First-principles data

When monoclinic Bi3LaO4S2 [Pm] is calculated with PBEsol, the theoretical density is 8.31 g cm⁻³.
We ran r²SCAN+rVV10 on cubic copper(II) telluride [F-43m] and found that its net magnetization is 0.00 μB/atom.
When β-Zn2BaAs2 is calculated with HSE06, the theoretical energy band gap is 0.28 eV. Measurements on it find a band gap of 0.23 eV (tetragonal ThCr2Si2-type (beta), ceramic, four-probe dc conductivity).
We ran r2SCAN on CsYO2 [P63/mmc] and found that its ε_∞ is 3.82, its frequency of the lowest Γ-point optical mode is 45 cm^-1 and its highest zone-centre vibrational frequency including the LO shift is 499 cm^-1.
We ran r²SCAN+rVV10 on Hg2ZnBr6 [C222] and found that its formation energy is -0.66 eV atom⁻¹.
When orthorhombic AgCaSb [Pnma] is calculated with HSE06, the formation energy is -0.80 eV atom⁻¹.
We ran r2SCAN on tetragonal InPd4LiGe [P4/mmm] and found that its r2SCAN resistivity of a square wire of width 8 nm at 300 K is 15.9 micro-ohm cm.
When rhombohedral calcium zirconium oxide [R3c] is calculated with r2SCAN, the formation energy is -3.58 eV atom⁻¹. In experiments on CaZrO3 (Pnma), the formation enthalpy is -1776 kJ/mol (powder, 298.15 K, hydrofluoric acid solution calorimetry).
We ran r2SCAN on tetragonal ordered Ba0.5Sr0.5NbO3 [P4/mmm] and found that its lowest principal plasma energy is 4.62 eV, its solar absorption efficiency of a flat surface is 36 %, its plasmonic figure of merit −ε′/ε″ at 633 nm is 4.24, its reflectance R at λ = 633 nm is 79 %, its light transmittance τ_v of a layer of thickness 10 nm under daylight illumination is 97 % and its polarised reflectance contrast ΔR at 633 nm is 3 points.
When orthorhombic magnesium molybdate [Cmcm] is calculated with LDA, the theoretical energy band gap is 3.91 eV. As measured, MgMoO4 (C2/m) has an optical gap of 4.97 eV (the energy at which the edge's Urbach tails converge, from 100 to 500 K, by optical absorption, on a single crystal).
When cubic Li3SeF [Pm-3m] is calculated with HSE06, the theoretical direct band gap is 5.15 eV.
When Al2Se3 [Cc] is calculated with HSE06, the theoretical energy band gap is 2.90 eV. In experiments on Al2Se3 (Cc), the band gap is 3.1 eV.
We ran r²SCAN+rVV10 on orthorhombic HgPd2 [Immm] and found that its formation energy is -0.21 eV atom⁻¹.
When xenotime YPO4 [I41/amd] is calculated with HSE06, the static dielectric constant is 8.6. In the lab, YPO4 (I41/amd) shows a static permittivity of 8.1 (xenotime, natural mineral).
We ran HSE06 on monoclinic MgTeO4 [P2/c] and found that its volume is 11.0 Å³ per atom.
We ran r2SCAN on monoclinic BaI4 [Cm] and found that its formation energy is -1.23 eV atom⁻¹.